When a freestanding sheet of ordered HfS0.5Se1.5 is calculated with PBEsol, the theoretical bandgap is 0.45 eV. When orthorhombic ZrAl4GeSe10 [#38] is calculated with PBEsol, the N(E) within ~0.4 eV of EF is 0.199 states/eV per atom. We ran PET-OMat-S (machine-learned potential) on Ca2Au3P [R-3m] and found that its VRH shear modulus G is 17.12 GPa, its isotropic Young's modulus in the Voigt–Reuss–Hill (VRH) scheme is 47.98 GPa, its second-order elastic constant C11 is 110.8 GPa, its second-order elastic constant C12 is 74.43 GPa, its second-order elastic constant C13 is 58.94 GPa and its second-order elastic constant C33 is 120.7 GPa. When Sc2FeAlC [P4/mmm] is calculated with r2SCAN, the N(E) within ~0.2 eV of EF is 0.501 states/eV per atom. When wurtzite CuH (+2.4% equibiaxial strain in (0001)) is calculated with PBEsol+D3, the hole effective mass (harmonic mean over directions) is 0.423 m_0. We ran r2SCAN on tetragonal Be4CsAs3 [#123] (-3% axial strain in the [001] direction) and found that its atomic volume is 18.5 Å³/atom. When hexagonal Ga4Rh2Zr3 [#174] (16 GPa) is calculated with rVV10, the N(E) within ~0.2 eV of EF is 0.296 states/eV per atom. When tetragonal Al4Cu5 [#139] is calculated with SG4 (remark: doubtful: it includes the strain energy of another functional's geometry), the formation enthalpy is -0.16 eV per atom. We ran LDA on monoclinic In2NP [#8] and found that its formation enthalpy is -0.17 eV per atom. When monoclinic YCd2SrTe4 [#10] is calculated with HSE06, the N(E) within ~0.2 eV of EF is 0.439 states/eV per atom, the VRH shear modulus G is 14.57 GPa, the isotropic Young's modulus in the Voigt–Reuss–Hill (VRH) scheme is 38.67 GPa, the νH is 0.327, the longitudinal sound velocity vl (polycrystalline) is 3.102 km/s and the aggregate shear-wave velocity VS is 1.574 km/s. When trigonal W4Mo5 [#164] is calculated with PET-OMat-S (machine-learned potential), the formation enthalpy is -0.01 eV per atom. When rhombohedral Hf2NiFeO6 [#146] is calculated with r2SCAN, the ρ is 8.282 g/cm^3, the average nearest-neighbor distance is 2.033 Å, the lattice constant a is 5.310 Å, the lattice parameter c is 13.98 Å and the average Hf-site bond length (6 nearest neighbors) is 2.088 Å. We ran B3LYP on cubic NiLaLiSi [#216] and found that its lowest Γ-point phonon frequency excluding acoustic modes (imaginary reported as negative) is 77.27 1/cm. When trigonal ordered Hf0.8Zr0.2S1.8Te0.2 [#156] (-0.5% equibiaxial strain in (0001)) is calculated with r2SCAN+D3(BJ), the lattice constant a is 3.638 Å, the lattice parameter c is 29.91 Å, the ρ is 5.915 g/cm^3, the average nearest-neighbor distance is 2.558 Å, the minimum first-shell coordination distance d_min of S is 2.497 Å and the longest S bond length in the first coordination shell is 2.560 Å. We ran r2SCAN on monoclinic CoPSe [#14] and found that its theoretical bandgap is 0.25 eV. When orthorhombic InAu2Fe [#47] (+3% [100] uniaxial strain, lateral dimensions fixed) is calculated with HSE03, the N(E) within ~0.4 eV of EF is 0.340 states/eV per atom, the largest on-site spin moment is 3.374 μB, the strain energy per atom is 6.966 meV/atom and the uniaxial stress σ (positive in tension) is 3.636 GPa. When FrCrS2 [R-3m] (spins up-up-down-down) is calculated with WC+U, the net magnetization is 0.00 μB per atom. We ran r2SCAN on tetragonal ordered Ir2Mg0.5Zn0.5Hf [#139] and found that its N(E) within ~0.2 eV of EF is 0.149 states/eV per atom. We ran HSE06 on hexagonal NiPtCo4 [#187] and found that its theoretical bandgap is 0.00 eV. We ran BEEF-vdW on monoclinic Na4Cd4P2BiSb [#6] (applied [100]–[010] shear of +1.12%) and found that its strain energy per atom is 0.182 meV/atom and its σ_shear is 0.188 GPa. When tetragonal BaCsP [#129] is calculated with LDA (VWN), the electron band mass is 0.29 m_0. We ran PET-OMAD-S (machine-learned potential) on monoclinic In5Te6 [#12] and found that its lowest Γ-point phonon frequency excluding acoustic modes (imaginary reported as negative) is 38.41 1/cm. We ran PBEsol on Pd7Al [P-1] and found that its N(E) within ~0.2 eV of EF is 1.217 states/eV per atom. When tetragonal VBaSe2H [#123] is calculated with PBEsol (remark: not the ground state), the net magnetization is 0.00 μB per atom. We ran r2SCAN+D3(BJ) on monoclinic C3H5AuIN [#11] and found that its formation enthalpy is -0.08 eV per atom. When double perovskite Ba2NaO6I is calculated with HSE06, the atomic volume is 14.5 Å³/atom. We ran MACE-MPA-0 (machine-learned potential) on orthorhombic Al4PdNiMn2 [#47] (+1.5% equibiaxial strain in (001)) and found that its strain energy per atom is 3.117 meV/atom and its mean biaxial stress (tension positive) is 2.516 GPa. When triclinic AsSI [#2] is calculated with LDA, the hole effective mass (harmonic mean over directions) is 0.787 m_0. We ran r2SCAN on Ca2N2S [C2/c] (at 8 GPa) and found that its lattice constant a is 13.06 Å, its b-axis length is 3.738 Å, its lattice parameter c is 6.592 Å, its ρ is 2.984 g/cm^3, its average nearest-neighbor distance is 1.940 Å and its minimum first-shell coordination distance d_min of N is 1.237 Å. When IrSn [R-3m] is calculated with PBEsol, the atomic volume is 17.6 Å³/atom. In experiments on IrSn (P63/mmc), the volume is 19.05 Å³/atom (diffraction). When monoclinic SnSrSe2 [#8] is calculated with LDA, the theoretical bandgap is 0.56 eV. When tetragonal Ta4HfC4P [#139] is calculated with MACE-MPA-0 (machine-learned potential), the VRH shear modulus G is 176.1 GPa, the isotropic Young's modulus in the Voigt–Reuss–Hill (VRH) scheme is 442.2 GPa, the second-order elastic constant C11 is 521.5 GPa, the second-order elastic constant C12 is 239.5 GPa, the second-order elastic constant C13 is 124.5 GPa and the second-order elastic constant C33 is 692.1 GPa.